Computed values

compound & space group & case & experiment & method & remark & result \\
\hline
InAl2GaAs2Sb2 & Pm & - & - & DFT-PBEsol & - & V/N 27.0 Å³/atom \\
Heusler YCu$_{2}$In & Fm-3m & - & volume = 17.98 Å³/atom (diffraction) & DFT (r2SCAN) & - & V/N 17.9 Å³/atom \\
Mg1 S2 Se2 Zn3 & R3m & - & - & DFT (LDA) & - & V/N 21.1 Å³/atom \\
Fe1 Pt1 Rh1 V1 & Pmmm & +1% uniaxial deformation along [001], cell otherwise fixed & - & DFT (r2SCAN) & doubtful & lowest q = 0 optical phonon frequency ν$_{opt}$ (minus sign if imaginary) 112.6 1/cm \\
Sr2 Zn1 & I4/mmm & - & - & DFT (r2SCAN) & - & V/N 37.3 Å³/atom \\
Mo1 O12 Y6 & R-3 & [11-20]–[1-100] shear strain: +1.5% & - & DFT (r2SCAN) & - & lowest q = 0 optical phonon frequency ν$_{opt}$ (minus sign if imaginary) 109.5 1/cm; ⟨ε$_{∞}$⟩ 4.457; directionally averaged long-wavelength refractive index 2.111 \\
Al3 Mn1 Rh2 & P4/mmm & ε$_{biax}$ = +1.5% in the (001) plane, all other strains zero & - & SevenNet-0 (machine-learned potential) & - & total energy per atom referenced to zero strain 5.126 meV/atom; average in-plane stress (σ$_{xx}$ + σ$_{yy}$)/2 (tensile > 0) 4.125 GPa \\
AgLi4NBr2 & R-3m & - & - & DFT-PBEsol & - & conduction-band effective mass 0.24 m_e \\
Ag1 In1 Pt2 & P4/mmm & - & - & DFT-PBEsol & - & density of electronic states g(E) within roughly 0.2 eV on either side of the Fermi level 0.235 states/eV per atom; average Fermi velocity 5.918 10⁵ m/s; Voigt–Reuss–Hill shear modulus 63.22 GPa; polycrystalline Young's modulus (Hill) 170.3 GPa; C11 245.1 GPa; C12 143.1 GPa \\
As1 Ga2 In3 N4 & R3m & +2.25% uniaxial deformation along [0001], cell otherwise fixed & - & DFT (r2SCAN) & - & lowest q = 0 optical phonon frequency ν$_{opt}$ (minus sign if imaginary) 46.47 1/cm \\
Cd1 Hg2 Mg1 S4 & Pm & - & - & SOGGA11 & - & reciprocal of the direction-averaged inverse hole effective mass 0.531 m_e; Voigt–Reuss–Hill shear modulus 18.10 GPa; polycrystalline Young's modulus (Hill) 47.29 GPa; maximum zone-centre vibrational frequency of the computational cell 298.0 1/cm; mixing energy relative to MgHgS$_{2}$ and CdHgS$_{2}$ in the Pmc21 structure 3.922 meV/atom; ν (Hill average) 0.306 \\
ordered K$_{0.75}$Na$_{0.25}$Cl & Cmmm & - & - & DFT-PBEsol & - & V/N 28.3 Å³/atom \\
BiGaF6 & R-3 & +1% biaxial strain in the (11-20) plane, other dimensions held & - & hybrid DFT (HSE06) & - & mean nearest-neighbour distance 1.944 Å; minimum first-shell distance around Bi 2.265 Å; distance from Bi to its farthest first-shell neighbor 2.271 Å \\
Ba1 Bi2 S5 Sr1 & Cm & - & - & PET-OMAD-S (machine-learned potential) & - & Voigt–Reuss–Hill shear modulus 18.43 GPa; polycrystalline Young's modulus (Hill) 49.31 GPa; maximum zone-centre vibrational frequency of the computational cell 267.6 1/cm; ν (Hill average) 0.338; longitudinal sound speed in the polycrystalline material 3.817 km s⁻¹; v$_{t}$ (polycrystal) 1.890 km s⁻¹ \\
Ir1 Pt1 W2 & I4/mmm & - & - & DFT-PBEsol & - & density of electronic states g(E) within roughly 0.2 eV on either side of the Fermi level 0.594 states/eV per atom; average Fermi velocity 5.169 10⁵ m/s; Voigt–Reuss–Hill shear modulus 195.6 GPa; polycrystalline Young's modulus (Hill) 494.0 GPa; C11 502.5 GPa; C12 315.5 GPa \\
Al1 Se1 Te3 Tl1 Zn1 & P1 & - & - & DFT-PBEsol & - & computed lowest direct bandgap 0.326 eV \\
Ag1 In1 Pd1 Sc1 & F-43m & - & - & hybrid DFT (HSE06) & - & E$_{f}$ -0.68 eV atom⁻¹ \\
Cd1 S4 Sc2 & P-42m & - & - & N12 & - & lowest q = 0 optical phonon frequency ν$_{opt}$ (minus sign if imaginary) 62.24 1/cm; ⟨ε$_{∞}$⟩ 5.151; directionally averaged long-wavelength refractive index 2.269; extraordinary minus ordinary refractive index -0.087 \\
Cs3F2Br & P-3m1 & -1.5% biaxial strain in the (10-10) plane & - & DFT (r2SCAN) & - & lowest q = 0 optical phonon frequency ν$_{opt}$ (minus sign if imaginary) 41.87 1/cm; ⟨ε$_{∞}$⟩ 2.449; directionally averaged long-wavelength refractive index 1.565 \\
Ca1 N2 Nb2 O4 Sr1 & I4mm & - & - & DFT-PBEsol & - & E$_{f}$ -2.32 eV atom⁻¹ \\
Br1 Cl1 N1 & P-1 & ε$_{biax}$ = +2.4% in the (100) plane, all other strains zero & - & HSE06+D3 & - & computed band gap 3.18 eV \\
La1 Ni1 P2 Ru1 & I-4m2 & - & - & DFT-PBEsol & - & density of electronic states g(E) within roughly 0.2 eV on either side of the Fermi level 0.828 states/eV per atom; Voigt–Reuss–Hill shear modulus 49.57 GPa; polycrystalline Young's modulus (Hill) 131.1 GPa; C11 215.3 GPa; C12 104.7 GPa; C13 91.14 GPa \\
Ba2 Ca6 La3 Sr1 & I4mm & - & - & PET-OMat-S (machine-learned potential) & - & V/N 45.1 Å³/atom \\
Al1 Cu1 Ni1 Ti1 & F-43m & 8 GPa & - & hybrid DFT (HSE06) & - & V/N 12.4 Å³/atom \\
Fe1 S1 Se1 & Pmn2$_{1}$ & [010]–[001] shear strain: +0.75% & - & SOGGA & - & total energy per atom referenced to zero strain 0.373 meV/atom; σ$_{shear}$ 1.126 GPa \\
ordered Hg$_{0.5}$Cd$_{0.5}$Se & P3m1 & - & - & PET-OMAD-S (machine-learned potential) & - & V/N 28.5 Å³/atom \\
Pd1 Sb1 Sr1 & P-6m2 & - & - & PET-OMAD-S (machine-learned potential) & - & Voigt–Reuss–Hill shear modulus 20.46 GPa; polycrystalline Young's modulus (Hill) 54.53 GPa; C11 113.3 GPa; C12 78.68 GPa; C13 36.93 GPa; C33 45.46 GPa \\
Cd2 Hg1 S2 Te1 & Imm2 & +3% (010) biaxial strain & - & hybrid DFT (HSE06) & - & computed band gap 0.89 eV \\
Cu1 Mg1 Rh1 Y1 & F-43m & - & - & TM & - & E$_{f}$ -0.32 eV atom⁻¹ \\
A15 Zr3Au & Pm-3n & - & - & PET-OMat-S (machine-learned potential) & - & E$_{f}$ -0.36 eV atom⁻¹ \\
Rb3Cu2I5 & Immm & - & - & DFT (r2SCAN) & - & E$_{f}$ -1.18 eV atom⁻¹ \\
Mo1 Re1 S3 Te1 & P3m1 & - & - & rev-vdW-DF2 & - & density of electronic states g(E) within roughly 0.2 eV on either side of the Fermi level 0.365 states/eV per atom \\